| Crystal | Symmetry | Case | Theory | Remark | Result | lab value |
|---|---|---|---|---|---|---|
| copper(II) metasilicate (CuSiO3) | Pmma, #51 | - | HSE06+D3(BJ) | not the ground state; doubtful | calculated widest gap in the density of states around EF 3.805 eV | CuSiO3 (dehydrated dioptase, R-3): band gap 3.52 eV (powder, 300 K, UV-VIS reflectance) |
| Mg2ScSbO6 | R3, #146 | V(Sc)^0, 40 atoms per supercell | HSE06 | - | calculated widest gap in the density of states around EF 2.916 eV; calculated gap between the highest occupied and lowest unoccupied levels 1.859 eV; total spin moment per cell 3 μB; largest on-site spin moment 0.733 μB | - |
| In2AlPAs2 | P1, #1 | - | HSE06 | - | calculated widest gap in the density of states around EF 1.426 eV; calculated gap between the highest occupied and lowest unoccupied levels 1.426 eV | - |
| Mg2Pb5Se7 | P-1, #2 | V(Se)^0 (site 1 of 4), 28 atoms per supercell | PBEsol | - | calculated widest gap in the density of states around EF 0.244 eV; calculated gap between the highest occupied and lowest unoccupied levels 0.244 eV | - |
| PbCd3SeTe3 | Pmm2 | neutral Pb vacancy, 32-atom cell | optB86b-vdW | - | calculated widest gap in the density of states around EF 0.763 eV; calculated gap between the highest occupied and lowest unoccupied levels 0.763 eV | - |
| magnesium monoxide (MgO) | Ibam, #72 | - | r2SCAN | - | calculated widest gap in the density of states around EF 3.838 eV; calculated gap between the highest occupied and lowest unoccupied levels 3.838 eV | MgO (Fm-3m): band gap 7.8 eV (direct) |
| KMgAgS2 | P2/c, #13 | - | M08-HX | - | calculated widest gap in the density of states around EF 5.261 eV; calculated gap between the highest occupied and lowest unoccupied levels 5.261 eV | - |
| Cd7S6Se | R3m, #160 | Te(S) (site 2 of 6), 1 out of 18 | r2SCAN | - | calculated widest gap in the density of states around EF 1.211 eV; calculated gap between the highest occupied and lowest unoccupied levels 1.211 eV | - |
| Al2B2P3Sb | R3m, #160 | - | B1WC | - | calculated widest gap in the density of states around EF 1.326 eV; calculated gap between the highest occupied and lowest unoccupied levels 1.326 eV | - |
| HfTi3O8 | Cm, #8 | - | DD-RSH-CAM | - | calculated widest gap in the density of states around EF 4.960 eV; calculated gap between the highest occupied and lowest unoccupied levels 4.960 eV | - |
| GaAl2P2Sb | Imm2, #44 | Sb(Ga)^0, 30 atoms per supercell | LDA | - | calculated widest gap in the density of states around EF 0.305 eV; calculated gap between the highest occupied and lowest unoccupied levels 0.305 eV | - |
| BaGa2SiSe6 | P1, #1 | Si(Se)^0 (site 4 of 6), 30 atoms per supercell | HSE06 | - | calculated widest gap in the density of states around EF 1.509 eV; calculated gap between the highest occupied and lowest unoccupied levels 1.509 eV | undoped BaGa2SiSe6 (trigonal, R3): band gap 2.88 eV |
| AsNbO4 | P-1, #2 | - | HSE06+D3(BJ) | - | calculated widest gap in the density of states around EF 3.812 eV; calculated gap between the highest occupied and lowest unoccupied levels 3.812 eV | - |
| indium monoantimonide-I | - | Gd(In), doped with 6.25% gadolinium | HSE06 | - | calculated widest gap in the density of states around EF 0.682 eV; calculated gap between the highest occupied and lowest unoccupied levels 0.682 eV; total spin moment per cell 7 μB; largest on-site spin moment 6.938 μB | undoped InSb (cubic, F-43m): band gap 0.18 eV (300 K) |
| indium(II) sulfide (InS) | Pnnm, #58 | C(S), doped with 12.5% carbon | HISS | - | calculated widest gap in the density of states around EF 1.393 eV; calculated gap between the highest occupied and lowest unoccupied levels 1.221 eV | undoped InS (orthorhombic, Pnnm): band gap 1.9 eV |
| FrRb2Au3 | P4/mmm, #123 | V(Au)^0 (next to 6 Au, 4 Fr and 4 Rb), 24 atoms per supercell | r2SCAN | - | calculated widest gap in the density of states around EF 1.065 eV; calculated gap between the highest occupied and lowest unoccupied levels 0.000 eV | - |